Calculated properties

Calculations on PdCaP (Pmc21) with DFT (r2SCAN) yield a G_VRH of 44.97 GPa, a Hill Young's modulus EH of 115.4 GPa, a Voigt-Reuss-Hill Poisson ratio ν_VRH of 0.283, a polycrystalline longitudinal elastic wave velocity vl of 5.476 km s⁻¹, a transverse elastic wave velocity in the polycrystal of 3.011 km s⁻¹ and a Debye characteristic temperature from elastic data of 369.3 K.
Calculations on Ba2Mg2AlGa (Imma) with PET-OMAD-S (machine-learned potential) yield a G_VRH of 12.13 GPa, a Hill Young's modulus EH of 31.15 GPa, a max. Γ phonon freq. (computed cell) of 233.6 1/cm, an energy of mixing ΔE_mix (reference states: BaMgGa and BaMgAl, both in space group P4/nmm) of 2.282 meV atom⁻¹, a Voigt-Reuss-Hill Poisson ratio ν_VRH of 0.284 and a polycrystalline longitudinal elastic wave velocity vl of 3.242 km s⁻¹.
With PET-MAD-S 1.6 (machine-learned potential), we obtain for AlIn2NAs2 (P3m1) a G_VRH of 34.51 GPa, a Hill Young's modulus EH of 89.93 GPa, a C11 of 127.1 GPa, a C12 of 50.11 GPa, a C13 of 44.78 GPa and a C33 of 152.2 GPa.
Calculations on Mg6Se2STe3 (P31m) with DFT-PBEsol yield a G_VRH of 13.04 GPa, a Hill Young's modulus EH of 35.43 GPa, a max. Γ phonon freq. (computed cell) of 329.9 1/cm, an energy of mixing ΔE_mix (reference states: Mg2SeTe and Mg2STe, both in space group P3m1) of -1.264 meV atom⁻¹, a Voigt-Reuss-Hill Poisson ratio ν_VRH of 0.359 and a polycrystalline longitudinal elastic wave velocity vl of 4.146 km s⁻¹.
With PET-OMat-S (machine-learned potential), we obtain for Zn3CuPt (C2/c) a G_VRH of 34.26 GPa, a Hill Young's modulus EH of 94.08 GPa, a Voigt-Reuss-Hill Poisson ratio ν_VRH of 0.373, a polycrystalline longitudinal elastic wave velocity vl of 3.963 km s⁻¹, a transverse elastic wave velocity in the polycrystal of 1.783 km s⁻¹ and a Debye characteristic temperature from elastic data of 248.3 K.
Calculations on CuTi5 (Cmmm) with SevenNet-0 (machine-learned potential) yield a G_VRH of 9.65 GPa, a Hill Young's modulus EH of 28.10 GPa, a Voigt-Reuss-Hill Poisson ratio ν_VRH of 0.455, a polycrystalline longitudinal elastic wave velocity vl of 4.780 km s⁻¹, a transverse elastic wave velocity in the polycrystal of 1.370 km s⁻¹ and a Debye characteristic temperature from elastic data of 183.4 K.
Calculations on Zn3Hg2Se3Te2 (R3m) with Stillinger-Weber (force field) yield a G_VRH of 21.10 GPa, a Hill Young's modulus EH of 56.53 GPa, a C11 of 92.61 GPa, a C12 of 46.52 GPa, a C13 of 40.79 GPa and a C33 of 87.87 GPa.
With PET-MAD-S 1.6 (machine-learned potential), we obtain for WNb2CN2 (P-6m2) a G_VRH of 174.9 GPa, a Hill Young's modulus EH of 432.4 GPa, a C11 of 509.2 GPa, a C12 of 187.4 GPa, a C13 of 106.0 GPa and a C33 of 638.7 GPa.
Calculations on ordered ZrSi0.25Ge1.75 (Cm) with SevenNet-l3i5 (machine-learned potential) yield a G_VRH of 49.57 GPa, a Hill Young's modulus EH of 129.1 GPa, a max. Γ phonon freq. (computed cell) of 266.5 1/cm, an energy of mixing ΔE_mix (reference states: ZrSi2 and ZrGe2, both in space group Cmcm) of 9.475 meV atom⁻¹, a Voigt-Reuss-Hill Poisson ratio ν_VRH of 0.302 and a polycrystalline longitudinal elastic wave velocity vl of 5.078 km s⁻¹.
Calculations on Nb2NiAs (P21/m) with SevenNet-0 (machine-learned potential) yield a G_VRH of 32.19 GPa, a Hill Young's modulus EH of 91.21 GPa, a Voigt-Reuss-Hill Poisson ratio ν_VRH of 0.417, a polycrystalline longitudinal elastic wave velocity vl of 5.140 km s⁻¹, a transverse elastic wave velocity in the polycrystal of 1.943 km s⁻¹ and a Debye characteristic temperature from elastic data of 262.9 K.
With PET-OMat-S (machine-learned potential), we obtain for In3AlRh2Ir2Fe4Hf4 (Fmm2) a G_VRH of 84.43 GPa, a Hill Young's modulus EH of 217.4 GPa, a max. Γ phonon freq. (computed cell) of 287.7 1/cm, an energy of mixing ΔE_mix (reference states: Hf2Fe2IrRhAl2 and Hf2Fe2IrRhIn2, both in space group P-4m2) of 3.219 meV atom⁻¹, a Voigt-Reuss-Hill Poisson ratio ν_VRH of 0.287 and a polycrystalline longitudinal elastic wave velocity vl of 4.759 km s⁻¹.
Calculations on NiCo3W3NbGe4 (Pm) with SevenNet-0 (machine-learned potential) yield a G_VRH of 34.68 GPa, a Hill Young's modulus EH of 98.58 GPa, a max. Γ phonon freq. (computed cell) of 271.8 1/cm, a Voigt-Reuss-Hill Poisson ratio ν_VRH of 0.421, a polycrystalline longitudinal elastic wave velocity vl of 4.678 km s⁻¹ and a transverse elastic wave velocity in the polycrystal of 1.723 km s⁻¹.
With MACE-MPA-0 (machine-learned potential), we obtain for Hf3Pt2NiAl3 (P-62m) a G_VRH of 55.50 GPa, a Hill Young's modulus EH of 149.5 GPa, a C11 of 234.4 GPa, a C12 of 109.0 GPa, a C13 of 150.8 GPa and a C33 of 179.4 GPa.
Calculations on Ni4Co4PtFe7Pd4 (I4mm) with PET-OMat-S (machine-learned potential) yield a G_VRH of 44.68 GPa, a Hill Young's modulus EH of 123.1 GPa, a max. Γ phonon freq. (computed cell) of 292.1 1/cm, an energy of mixing ΔE_mix (reference states: PdFe2CoNi and PdPt2CoNi, both in space group P4mm) of -15.91 meV atom⁻¹, a Voigt-Reuss-Hill Poisson ratio ν_VRH of 0.378 and a polycrystalline longitudinal elastic wave velocity vl of 4.802 km s⁻¹.
Calculations on CsBr2 (C2/m) with DFT (r2SCAN) yield a G_VRH of 2.95 GPa, a Hill Young's modulus EH of 8.05 GPa, a Voigt-Reuss-Hill Poisson ratio ν_VRH of 0.366, a polycrystalline longitudinal elastic wave velocity vl of 2.010 km s⁻¹, a transverse elastic wave velocity in the polycrystal of 0.924 km s⁻¹ and a Debye characteristic temperature from elastic data of 85.93 K.
With EAM (force field), we obtain for ordered Ta2W0.5Mo2.5 (P4/mmm) a G_VRH of 96.34 GPa, a Hill Young's modulus EH of 254.1 GPa, a C11 of 346.5 GPa, a C12 of 177.3 GPa, a C13 of 177.3 GPa and a C33 of 344.6 GPa.
Calculations on PtNi3Co2Si6 (Pm) with PET-OMat-S (machine-learned potential) yield a G_VRH of 68.52 GPa, a Hill Young's modulus EH of 182.8 GPa, a max. Γ phonon freq. (computed cell) of 445.9 1/cm, an energy of mixing ΔE_mix (reference states: CoNi2Si3 and CoPt2Si3, both in space group P21/m) of 11.03 meV atom⁻¹, a Voigt-Reuss-Hill Poisson ratio ν_VRH of 0.334 and a polycrystalline longitudinal elastic wave velocity vl of 6.033 km s⁻¹.
With EAM (force field), we obtain for Co8Ta (I4/mmm) a G_VRH of 67.35 GPa, a Hill Young's modulus EH of 180.4 GPa, a C11 of 288.3 GPa, a C12 of 102.9 GPa, a C13 of 165.6 GPa and a C33 of 237.4 GPa.
With DFT-PBEsol, we obtain for GaIn3AsSb3 (R3m) a G_VRH of 22.82 GPa, a Hill Young's modulus EH of 58.92 GPa, a C11 of 80.13 GPa, a C12 of 32.18 GPa, a C13 of 27.23 GPa and a C33 of 89.37 GPa.
Calculations on SnCa2Te3 (Immm) with DFT-PBEsol yield a G_VRH of 24.23 GPa, a Hill Young's modulus EH of 61.07 GPa, a Voigt-Reuss-Hill Poisson ratio ν_VRH of 0.260, a polycrystalline longitudinal elastic wave velocity vl of 3.821 km s⁻¹, a transverse elastic wave velocity in the polycrystal of 2.175 km s⁻¹ and a Debye characteristic temperature from elastic data of 228.1 K.
With PET-OMat-S (machine-learned potential), we obtain for RhIr2La4 (C2/m) a G_VRH of 16.25 GPa, a Hill Young's modulus EH of 44.31 GPa, a Voigt-Reuss-Hill Poisson ratio ν_VRH of 0.363, a polycrystalline longitudinal elastic wave velocity vl of 2.979 km s⁻¹, a transverse elastic wave velocity in the polycrystal of 1.381 km s⁻¹ and a Debye characteristic temperature from elastic data of 150.7 K.
Calculations on barium zirconium oxide (I4/mcm) with DFT (r2SCAN) (remark: doubtful: two programs disagree under PBEsol) yield a G_VRH of 95.63 GPa, a Hill Young's modulus EH of 238.9 GPa, a C44 of 84.62 GPa, a Voigt-Reuss-Hill Poisson ratio ν_VRH of 0.249, a polycrystalline longitudinal elastic wave velocity vl of 6.809 km s⁻¹ and a transverse elastic wave velocity in the polycrystal of 3.936 km s⁻¹. In the lab, BaZrO3 (Pm-3m) shows a shear modulus of 103 GPa, a Young's modulus of 240.5 GPa (polycrystal, 96% dense, 298 K) and a Poisson's ratio of 0.31.
With SevenNet-0 (machine-learned potential), we obtain for CoTa2Si2 (C2/m) a G_VRH of 46.78 GPa, a Hill Young's modulus EH of 130.7 GPa, a Voigt-Reuss-Hill Poisson ratio ν_VRH of 0.398, a polycrystalline longitudinal elastic wave velocity vl of 4.941 km s⁻¹, a transverse elastic wave velocity in the polycrystal of 2.038 km s⁻¹ and a Debye characteristic temperature from elastic data of 284.4 K.
With PET-OMat-S (machine-learned potential), we obtain for AlAu2Ag4Cu2 (Cm) a G_VRH of 22.69 GPa, a Hill Young's modulus EH of 63.67 GPa, a max. Γ phonon freq. (computed cell) of 226.9 1/cm, an energy of mixing ΔE_mix (reference states: Ag4Au4Al and Cu4Ag4Al, both in space group Cm) of -6.961 meV atom⁻¹, a Voigt-Reuss-Hill Poisson ratio ν_VRH of 0.403 and a polycrystalline longitudinal elastic wave velocity vl of 3.537 km s⁻¹.
Calculations on Zr6GeBi2 (P-62m) with PET-OMat-S (machine-learned potential) yield a G_VRH of 45.36 GPa, a Hill Young's modulus EH of 118.2 GPa, a C11 of 168.3 GPa, a C12 of 77.01 GPa, a C13 of 74.30 GPa and a C33 of 124.5 GPa.
Calculations on Co4AlNiPt4 (Cmmm) with EAM (force field) yield a G_VRH of 57.25 GPa, a Hill Young's modulus EH of 156.7 GPa, a max. Γ phonon freq. (computed cell) of 310.0 1/cm, a Voigt-Reuss-Hill Poisson ratio ν_VRH of 0.369, a polycrystalline longitudinal elastic wave velocity vl of 4.410 km s⁻¹ and a transverse elastic wave velocity in the polycrystal of 2.012 km s⁻¹.
With MACE-MPA-0 (machine-learned potential), we obtain for ZnCd2SeSTe (Cm) a G_VRH of 14.66 GPa, a Hill Young's modulus EH of 39.32 GPa, a max. Γ phonon freq. (computed cell) of 261.9 1/cm, an energy of mixing ΔE_mix (reference states: Cd2ZnS2Te and Cd2ZnSe2Te, both in space group P3m1) of 0.005 meV atom⁻¹, a Voigt-Reuss-Hill Poisson ratio ν_VRH of 0.341 and a polycrystalline longitudinal elastic wave velocity vl of 3.456 km s⁻¹.
Calculations on LuYCsBr7 (Amm2) with PET-OMat-S (machine-learned potential) yield a G_VRH of 12.91 GPa, a Hill Young's modulus EH of 33.24 GPa, a max. Γ phonon freq. (computed cell) of 174.1 1/cm, an energy of mixing ΔE_mix (reference states: CsY2Br7 and CsLu2Br7, both in space group Cmmm) of 0.921 meV atom⁻¹, a Voigt-Reuss-Hill Poisson ratio ν_VRH of 0.288 and a polycrystalline longitudinal elastic wave velocity vl of 3.147 km s⁻¹.
Calculations on MgY2Zn3Cd (Cm) with PET-MAD-S 1.6 (machine-learned potential) yield a G_VRH of 29.58 GPa, a Hill Young's modulus EH of 76.44 GPa, a max. Γ phonon freq. (computed cell) of 267.8 1/cm, an energy of mixing ΔE_mix (reference states: MgY2Zn4 and MgY2Cd4, both in space group C2/m) of 18.23 meV atom⁻¹, a Voigt-Reuss-Hill Poisson ratio ν_VRH of 0.292 and a polycrystalline longitudinal elastic wave velocity vl of 4.170 km s⁻¹.
With PET-OMat-S (machine-learned potential), we obtain for BaMgSnAs2 (Cmc21) a G_VRH of 16.38 GPa, a Hill Young's modulus EH of 41.38 GPa, a Voigt-Reuss-Hill Poisson ratio ν_VRH of 0.263, a polycrystalline longitudinal elastic wave velocity vl of 3.224 km s⁻¹, a transverse elastic wave velocity in the polycrystal of 1.829 km s⁻¹ and a Debye characteristic temperature from elastic data of 196.7 K.
Calculations on FeMgCs2H6 (P-3m1) with DFT (LDA) yield a G_VRH of 13.74 GPa, a Hill Young's modulus EH of 34.87 GPa, a C11 of 39.58 GPa, a C12 of 18.97 GPa, a C13 of 0.70 GPa and a C33 of 119.0 GPa.
Calculations on AlAg4Cu4 (Cm) with EAM (force field) yield a G_VRH of 34.29 GPa, a Hill Young's modulus EH of 93.81 GPa, a max. Γ phonon freq. (computed cell) of 251.9 1/cm, a Voigt-Reuss-Hill Poisson ratio ν_VRH of 0.368, a polycrystalline longitudinal elastic wave velocity vl of 4.337 km s⁻¹ and a transverse elastic wave velocity in the polycrystal of 1.982 km s⁻¹.